DFT results

At the PBE+D3(BJ) level, PtTe2 (P-3m1) shows an elastic stiffness constant C33 of 81.09 GPa and an elastic stiffness constant C44 of 47.83 GPa.
According to r2SCAN, Ge3Si5 (Cm) (at 4 GPa) has a longest Ge bond length in the first coordination shell of 2.409 angstrom and a volume change of -4.049 %.
At the PBE level, cubic YH3 ((001) biaxial strain, ε = -1.2%) shows a density of states N(E) averaged over approximately E_F ± 0.2 eV of 0.071 states/eV per atom.
At the PBE level, FeCu3Si4 (R3) (5 GPa) shows a computed E_g of 0.00 eV.
According to PBEsol, AlGa2ScO6 (R3) has a Hill-averaged shear modulus G_H of 94.62 GPa, an E_VRH of 246.5 GPa, an elastic stiffness constant C11 of 370.6 GPa, an elastic stiffness constant C12 of 173.3 GPa and an elastic stiffness constant C13 of 121.8 GPa.
According to PBE, NiMg3C4 (Immm) has a density of states N(E) averaged over approximately E_F ± 0.2 eV of 0.347 states/eV per atom.
At the PBEsol level, WZrN2 (P-6m2) shows a density of states N(E) averaged over approximately E_F ± 0.2 eV of 0.377 states/eV per atom and an average Fermi velocity of 6.497 10⁵ m/s.
At the SevenNet-0 (machine-learned potential) level, ordered Hf0.5Ti0.5O2 (C2/m) (+3% [010] uniaxial strain) shows a volume per atom of 13.1 A^3/atom.
According to PBEsol, Fe3Y (R-3m) has a net magnetic moment μ of 1.35 μB per atom. Experiment gives it a saturation moment per atom of 1.31 μB.
According to HSEsol, cubic HfPbO3 (Pm-3m) has a computed direct band gap of 3.420 eV. Experiment gives HfPbO3 (perovskite, Pbam) a band gap of 3.4 eV (optical measurement).
At the PBE level, In2Cu3ScO6 (C2/m) (-0.75% [100] uniaxial strain) (remark: doubtful) shows a hole conductivity effective mass (directional harmonic mean) of 3.436 m0.
At the GFN1-xTB (tight binding) level, a 2D sheet of ordered WS1.5Se0.5 (in-plane strain: +4%, biaxial) shows a hole conductivity effective mass (directional harmonic mean) of 0.849 m0, a total energy per atom referenced to zero strain of 37.56 meV/atom and a mean in-plane 2D stress (positive = tensile) of 4.646 N/m.